When ZrWN (P3m1) is calculated with DFT-LDA, the formation energy per atom is -0.92 eV atom⁻¹.

We ran DFT (PBE) on Ni2AgGe (Fm-3m) (remark: doubtful: it includes the strain energy of another functional's geometry) and found that its formation energy per atom is 0.02 eV atom⁻¹.

When GeSiC2 (P-4m2) is calculated with DFT (PBE), the formation energy per atom is 0.11 eV atom⁻¹.

When W2GeSi3 (P4mm) is calculated with PET-MAD-S 1.6 (machine-learned potential), the formation energy per atom is -0.18 eV atom⁻¹.

When Na4HF3 (Pm-3m) is calculated with DFT (PBE), the formation energy per atom is -2.20 eV atom⁻¹.

We ran LAK on half-Heusler TiPtGe and found that its formation energy per atom is -0.96 eV atom⁻¹.

We ran PET-OMAD-S (machine-learned potential) on K8TeSe3 (Pm-3m) and found that its formation energy per atom is -1.06 eV atom⁻¹.

When Na2F (P-3m1) is calculated with DFT (PBEsol), the formation energy per atom is -1.71 eV atom⁻¹.

When TiTa2NbC4 (I-4m2) is calculated with DFT-LDA (remark: doubtful: it includes the strain energy of another functional's geometry), the formation energy per atom is -0.75 eV atom⁻¹.

When AlBNAs (R3m) is calculated with DFT-LDA (remark: doubtful: it includes the strain energy of another functional's geometry), the formation energy per atom is -0.75 eV atom⁻¹.

When C15 TaBe2 is calculated with PET-MAD-S 1.6 (machine-learned potential), the formation energy per atom is -0.22 eV atom⁻¹.

We ran PET-OMat-S (machine-learned potential) on Nb2AlC MAX phase (P63/mmc) and found that its formation energy per atom is -0.53 eV atom⁻¹.

When ZnInAlO4 (R3m) is calculated with DFT (r2SCAN) (remark: doubtful: it includes the strain energy of another functional's geometry), the formation energy per atom is -2.33 eV atom⁻¹.

When MgZn2SSe2 (I-4m2) is calculated with DFT (PBEsol), the formation energy per atom is -0.87 eV atom⁻¹.

When CdHgS2 (P-4m2) is calculated with PET-OMAD-S (machine-learned potential), the formation energy per atom is -0.41 eV atom⁻¹.

We ran PBEsol+D3(BJ) on aluminum antimonide (F-43m) and found that its formation energy per atom is -0.04 eV atom⁻¹. Experimentally, AlSb (F-43m) has a formation enthalpy of -50.2 kJ/mol (zincblende, 300 K).

We ran DFT (r2SCAN) on RbLiSe (P4/nmm) (remark: doubtful: it includes the strain energy of another functional's geometry) and found that its formation energy per atom is -1.38 eV atom⁻¹.

When K4CdP2 (R-3m) is calculated with DFT-LDA (remark: doubtful: it includes the strain energy of another functional's geometry), the formation energy per atom is -0.36 eV atom⁻¹.

We ran DFT (PBEsol) on TaV2B6 (R-3m) and found that its formation energy per atom is -0.74 eV atom⁻¹.

When B2 TiRu (Pm-3m) is calculated with PBEsol+SOC, the formation energy per atom is -0.76 eV atom⁻¹. As measured, it has a formation enthalpy of -154 kJ/mol (by calorimetry).

We ran SevenNet-0 (machine-learned potential) on HfTi2C3 (P-3m1) and found that its formation energy per atom is -0.91 eV atom⁻¹.

We ran DFT (PBE) on cubic NaO4Cl and found that its formation energy per atom is -0.41 eV atom⁻¹. When NaO4Cl (Cmcm) is measured, the formation enthalpy is -383.3 kJ/mol, or -0.6621 eV/atom (298 K).

When lithium calcium germanate (I-42m) is calculated with DFT (r2SCAN) (remark: doubtful: it includes the strain energy of another functional's geometry), the formation energy per atom is -2.49 eV atom⁻¹.

We ran PET-OMat-S (machine-learned potential) on MgAgAs-type hafnium nickel tin and found that its formation energy per atom is -0.63 eV atom⁻¹.

We ran PW91 on HfMo2 (Fd-3m) and found that its formation energy per atom is -0.17 eV atom⁻¹. In the lab, it shows a formation enthalpy of -19.2 kJ/mol, or -0.06633 eV/atom (powder, high-temperature direct synthesis calorimetry).

We ran DFT (PBE) on Au2BiSn (P-6m2) and found that its formation energy per atom is -0.10 eV atom⁻¹.

We ran PET-OMat-S (machine-learned potential) on Ni3Hf2S2 (R-3m) and found that its formation energy per atom is -0.55 eV atom⁻¹.

When LiBeAs (P4/nmm) is calculated with DFT (PBEsol), the formation energy per atom is -0.49 eV atom⁻¹.

When TaMo (Pm-3m) is calculated with DFT (PBE), the formation energy per atom is -0.19 eV atom⁻¹.

We ran PET-OMat-S (machine-learned potential) on Hf2MoTiN4 (I4/mmm) and found that its formation energy per atom is -1.40 eV atom⁻¹.

We ran DFT (r2SCAN) on B2 ruthenium aluminide and found that its formation energy per atom is -0.72 eV atom⁻¹. Experimentally, it has a formation enthalpy of -120 kJ/mol, or -0.64 eV/atom.

We ran PET-OMAD-S (machine-learned potential) on GaBP2 (R3m) and found that its formation energy per atom is -0.17 eV atom⁻¹.